compound & space group & system & functional & remark & result & measured \\
\hline
cesium niobium sulfide CsNbS3 & Amm2, No. 38 & - & optB88-vdW & - & hole effective mass (harmonic mean over directions) 0.847 m_0 & - \\
MoRu & Pm-3m & - & GGA-PBEsol & - & mean Fermi speed 3.516 10⁵ m/s & - \\
paraelectric barium monoaluminate & - & - & HISS+SOC & - & calculated band gap 6.43 eV & BaAl2O4 (P63): optical gap 6.5 eV (roughly, at 10 K, by ultraviolet excitation spectroscopy, on a powder) \\
lanthanum indium germanide La2InGe & Amm2, No. 38 & - & mBEEF & - & electronic density of states near the Fermi level (within about 0.2 eV) 0.953 states/eV per atom; mean Fermi speed 2.371 10⁵ m/s & - \\
strontium indium oxide Sr3InO & Pm-3m, No. 221 & - & r2SCAN meta-GGA & - & enthalpy of formation -1.46 eV atom⁻¹ & - \\
GaAl2P2As & P3m1, No. 156 & pressurized to 2 GPa & r2SCAN meta-GGA & - & V/N 20.7 Å³/atom & - \\
Cs2KAlCl6 & Fm-3m & - & GGA-PBEsol & without LO-TO splitting & highest optical phonon frequency at Γ 346 1/cm & - \\
SiCl3 & R-3 & at 2 GPa & optPBE-vdW & - & V/N 25.5 Å³/atom & - \\